- rhombohedral CsSnSb (No. 160): vdW-DF2 calculated lowest direct bandgap 0.394 eV
- monoclinic In2ZnSnN4 (No. 6): HSE06 calculated lowest direct bandgap 0.609 eV
- Rb2H2S (I4/mmm): rSCAN calculated lowest direct bandgap 3.548 eV
- LiAgF2 (R-3m): BEEF-vdW calculated lowest direct bandgap 3.071 eV
- ZnSnS2 (C2/m): HSEsol calculated lowest direct bandgap 1.151 eV
- greenockite (cadmium(II) sulfide), +1% [0001] uniaxial strain: HSE06 calculated lowest direct bandgap 2.190 eV; vs measured: unstrained CdS (P63mc): band gap = 2.42 eV
- rhombohedral MgY2SiO6 (No. 148): PBEsol calculated lowest direct bandgap 5.269 eV
- tetragonal BaMgAsF (No. 129): DD-RSH-CAM calculated lowest direct bandgap 2.604 eV